Calculated properties

crystal & space group & system & method & remark & result & expt. \\
\hline
velikite (Cu$_{2}$HgSnS$_{4}$) & - & sulfur-site silicon (Si$_{S}$), 25% Si & GGA-PBEsol & - & calculated ε(lowest unoccupied) − ε(highest occupied) 0.000 eV & - \\
AgZnInSe3 & Cm & - & sX-LDA & - & calculated E$_{gap}$ 0.79 eV & - \\
monoclinic In$_{2}$GaP$_{2}$As & Cm & phosphorus-site antimony (Sb$_{P}$) (site 2 of 4), 1 in 12 & GGA-PBEsol & - & energy of substitution 0.73 eV & - \\
monoclinic La$_{3}$Al$_{3}$TlSn$_{2}$ & Cm & - & r²SCAN & - & cell volume per atom 27.3 Å³ per atom & - \\
rhombohedral LAO & - & aluminum-site ruthenium (Ru$_{Al}$), 1 in 8 & r²SCAN+D3(BJ)-ATM & doubtful: the run may have ended in a false, metastable or unconverged electronic or spin state & energy of substitution 7.00 eV & - \\
triclinic ZnBi$_{2}$F$_{12}$ & P-1 & 2D slab, 1 layer & rVV10 & - & formation energy per atom -1.97 eV atom⁻¹ & - \\
orthorhombic Rb$_{2}$AuBi & Cmcm & rubidium-site strontium (Sr$_{Rb}$), 1 in 16 & optB88-vdW & - & calculated widest band gap in the vicinity of the Fermi level 0.657 eV; calculated ε(lowest unoccupied) − ε(highest occupied) 0.000 eV & - \\
orthorhombic UMoC$_{2}$(010) & Pnma & 7.9 Å film & r²SCAN+D3(BJ)-ATM & - & γ$_{surf}$ 3.27 J/m² & - \\
monoclinic AgCoF$_{4}$ & P2/m & cobalt-site zinc (Zn$_{Co}$), 1 in 4 & HSE & doubtful: the run may have ended in a false, metastable or unconverged electronic or spin state & calculated widest band gap in the vicinity of the Fermi level 0.956 eV; calculated ε(lowest unoccupied) − ε(highest occupied) 0.000 eV & - \\
rhombohedral Cd$_{2}$Zn$_{5}$Te$_{7}$ & R3m & cadmium-site thallium (Tl$_{Cd}$) (site 1 of 2), 1 in 6 & r²SCAN & doubtful & net magnetic moment of the simulation cell (spin only) 0.333 μ_B; maximum local spin moment 0.059 μ_B & - \\
tetragonal Ti$_{2}$WSi$_{2}$ & P4/mbm & - & r²SCAN+rVV10 & - & calculated E$_{gap}$ 0.00 eV & - \\
tetragonal Ni$_{6}$SnTeSe(100) & I4mm & 5.6 Å film & HSEsol & doubtful: the cells may differ in a second way, such as a distortion that only some of them made, so their differences needn't come from the stated change & work function φ 4.83 eV & - \\
monoclinic Ca$_{3}$Zn$_{2}$Si$_{4}$(110) & C2/m & 7.7 Å film & r²SCAN+D4 & - & γ$_{surf}$ 1.10 J/m² & - \\
MgLaIrGe2 & I-4m2 & - & SevenNet-0 (machine-learned potential) & without LO-TO splitting & highest-frequency Γ mode without LO–TO splitting 283 cm-1 & - \\
monoclinic Ba$_{2}$As$_{3}$P$_{3}$ & Cm & - & TPSS & - & m$_{h}$* (harmonic average over directions) 0.553 m_0 & - \\
AgCl & R3m & (11-20) surface, 4.2 Å film & HSE & - & calculated E$_{gap}$ 3.40 eV & bulk AgCl (Fm-3m): band gap 3.0 eV \\